{"formula": "CuNiRhTa", "sg": "No. 119", "xc": "DFT (PBEsol)", "volume [Å³/atom]": 13.1}
{"formula": "GaAl2BP4", "sg": "R3m", "case": "-2.4% biaxial strain in the (0001) plane", "xc": "PET-OMat-S (machine-learned potential)", "volume [Å³/atom]": 17.9}
{"formula": "Pb5STe4", "sg": "No. 12", "xc": "SevenNet-l3i5 (machine-learned potential)", "volume [Å³/atom]": 33.5}
{"formula": "BeSe4Zn3", "sg": "No. 121", "xc": "SG4", "volume [Å³/atom]": 20.8}
{"formula": "MoIr", "sg": "Cmmm", "xc": "HSE12s", "remark": "doubtful: it relaxed to a cell whose proportions differ from the given one's by over 8%", "volume [Å³/atom]": 14.6, "measured": "MoIr (Pmma): volume 14.64 Å³/atom (diffraction)"}
{"formula": "BaBiCaO6Sb", "sg": "No. 146", "xc": "r2SCAN+D3(BJ)", "volume [Å³/atom]": 14.8}
{"formula": "NbO9VW", "sg": "No. 156", "xc": "HSE06 hybrid DFT", "volume [Å³/atom]": 13.9}
{"formula": "PdZr2", "sg": "No. 12", "xc": "DFT (PBEsol)", "remark": "doubtful: it relaxed to a cell whose proportions differ from the given one's by over 8%", "volume [Å³/atom]": 19.4, "measured": "PdZr2 (I4/mmm): volume 19.87 Å³/atom (diffraction)"}
{"formula": "CuInNiPd", "sg": "No. 119", "xc": "r2SCAN meta-GGA", "volume [Å³/atom]": 14.1}
{"formula": "B2NP", "sg": "No. 156", "case": "under biaxial strain of +2% in the (10-10) plane", "xc": "HSE06 hybrid DFT", "volume [Å³/atom]": 9.0}
{"formula": "SrCa2Ga2As4", "sg": "C2/m", "xc": "HSE06 hybrid DFT", "volume [Å³/atom]": 26.8}
{"formula": "OY3", "sg": "No. 167", "xc": "PET-OMAD-S (machine-learned potential)", "volume [Å³/atom]": 22.2}
{"formula": "AlMg2NaS4", "sg": "No. 121", "case": "under biaxial strain of -2.4% in the (100) plane", "xc": "r2SCAN+D3(BJ)", "volume [Å³/atom]": 21.7}
{"formula": "AlInN4Sc2", "sg": "No. 160", "xc": "rev-vdW-DF2", "volume [Å³/atom]": 11.1}
{"formula": "Ga4InP2Sb3", "sg": "No. 160", "case": "at p = 2 GPa", "xc": "PET-MAD-S 1.6 (machine-learned potential)", "volume [Å³/atom]": 25.6}
{"formula": "MgTlF3", "sg": "Pm-3m", "xc": "PET-OMat-S (machine-learned potential)", "volume [Å³/atom]": 14.2}